{"formula": "InSrBa2O", "sg": "P4/mmm, no. 123", "xc": "BLYP", "atomic volume [A^3/atom]": 33.8}
{"formula": "Nb3TiCN3", "sg": "P3m1, no. 156", "case": "+0.8% isotropic strain within the (0001) plane", "xc": "OFR2", "atomic volume [A^3/atom]": 10.7}
{"formula": "Hf2TlC", "sg": "P63/mmc", "xc": "OFR2", "atomic volume [A^3/atom]": 17.4}
{"formula": "Sr4PdCuZn2", "sg": "P-6", "xc": "PET-OMat-S (machine-learned potential)", "atomic volume [A^3/atom]": 34.1}
{"formula": "AlGa5N3As3", "sg": "P3m1, no. 156", "case": "-1.2% isotropic strain within the (0001) plane", "xc": "r²SCAN", "atomic volume [A^3/atom]": 16.2}
{"formula": "NiPd3Co2", "sg": "C2/m, no. 12", "xc": "MACE-MPA-0 (machine-learned potential)", "atomic volume [A^3/atom]": 13.4}
{"formula": "Au3Ta", "sg": "Fm-3m, no. 225", "xc": "PBEsol+SOC", "atomic volume [A^3/atom]": 16.9}
{"formula": "Hg3Cd2S2Se3", "sg": "Cm, no. 8", "case": "-1.2% isotropic strain within the (100) plane", "xc": "r²SCAN", "atomic volume [A^3/atom]": 27.6}
{"formula": "Tl5Ti4Sc", "sg": "P4/mmm, no. 123", "xc": "PBEsol", "atomic volume [A^3/atom]": 19.7}
{"formula": "O1-NiO2", "case": "+1.5% axial strain in the [0001] direction", "xc": "HSE06+D3", "atomic volume [A^3/atom]": 10.2}
{"formula": "PbCuSc", "sg": "P-62m, no. 189", "xc": "PBEsol", "atomic volume [A^3/atom]": 19.4}
{"formula": "BiCs3O4", "sg": "Imm2, no. 44", "xc": "MACE-MPA-0+D3(BJ) (machine-learned potential)", "atomic volume [A^3/atom]": 28.0}
{"formula": "Ga8N2AsP3Sb2", "sg": "C2, no. 5", "xc": "SevenNet-0 (machine-learned potential)", "atomic volume [A^3/atom]": 20.7}
{"formula": "CoTaSc2", "sg": "Imm2, no. 44", "case": "+1% isotropic strain within the (010) plane", "xc": "PBEsol", "atomic volume [A^3/atom]": 17.9}
{"formula": "SnS", "sg": "P21/m", "case": "+3% biaxial strain in the (010) plane", "xc": "PET-MAD-S 1.6 (machine-learned potential)", "atomic volume [A^3/atom]": 26.2, "experiment": "unstrained SnS (Pnma): volume 24.19 Å³/atom (diffraction)"}
{"formula": "Zn3S2Se", "sg": "P63mc, no. 186", "case": "8 GPa", "xc": "Stillinger-Weber (force field)", "atomic volume [A^3/atom]": 19.4}
{"formula": "Sc2Se3", "sg": "Immm, no. 71", "xc": "r²SCAN", "atomic volume [A^3/atom]": 32.7}
{"formula": "AlZn3ScO6", "sg": "R3m, no. 160", "case": "3 GPa", "xc": "PET-OMat-S (machine-learned potential)", "atomic volume [A^3/atom]": 11.4}
{"formula": "Al5PtCo4", "sg": "P4/mmm, no. 123", "xc": "PBEsol", "atomic volume [A^3/atom]": 11.9}
{"formula": "CdZnAu2Mg4Ba2", "sg": "P4mm, no. 99", "xc": "HSE06", "atomic volume [A^3/atom]": 26.9}
{"formula": "Rb2SeCl6", "sg": "Fm-3m", "xc": "PBEsol", "atomic volume [A^3/atom]": 27.5, "experiment": "volume 27.59 Å³/atom (diffraction)"}
{"formula": "Cd6SnZn3S2Te8", "sg": "P1, no. 1", "xc": "MACE-MPA-0 (machine-learned potential)", "atomic volume [A^3/atom]": 32.9}
{"formula": "L12 Fe3Ge", "case": "-1% axial strain in the [001] direction", "xc": "LDA", "atomic volume [A^3/atom]": 11.1, "experiment": "unstrained Fe3Ge (P63/mmc): volume 12.21 Å³/atom (diffraction)"}
{"formula": "Sn4Au4CaSr", "sg": "P4mm, no. 99", "xc": "PET-OMat-S (machine-learned potential)", "atomic volume [A^3/atom]": 25.6}
{"formula": "Hg3CdZnS2Te3", "sg": "Pm, no. 6", "xc": "SOGGA", "atomic volume [A^3/atom]": 28.8}
{"formula": "CrPtF6", "sg": "P-1", "case": "spins alternating (010) planes", "xc": "PBEsol", "atomic volume [A^3/atom]": 12.3}
{"formula": "Co2NbZr2", "sg": "Immm, no. 71", "xc": "r²SCAN", "atomic volume [A^3/atom]": 16.8}
{"formula": "InTlCl6", "sg": "C2, no. 5", "case": "-1.2% isotropic strain within the (001) plane", "xc": "PET-OMat-S+D3(BJ) (machine-learned potential)", "atomic volume [A^3/atom]": 27.0}
{"formula": "Bi2Sb2Se3Te3", "sg": "Pm, no. 6", "xc": "MACE-MPA-0 (machine-learned potential)", "atomic volume [A^3/atom]": 32.3}
{"formula": "C8H8N18O8", "sg": "P-1, no. 2", "case": "-1% isotropic strain within the (001) plane", "xc": "r2SCAN+D3(BJ)", "atomic volume [A^3/atom]": 10.0, "experiment": "unstrained C8H8N18O8 (P-1): volume 10.31 Å³/atom (85 K, diffraction)"}
{"formula": "wurtzite InAs", "sg": "P63mc, no. 186", "xc": "r²SCAN", "atomic volume [A^3/atom]": 28.5, "experiment": "InAs (F-43m): volume 27.79 Å³/atom (diffraction)"}
{"formula": "C2H10BN", "sg": "P21/c, no. 14", "xc": "r2SCAN+D3(BJ)", "atomic volume [A^3/atom]": 8.1}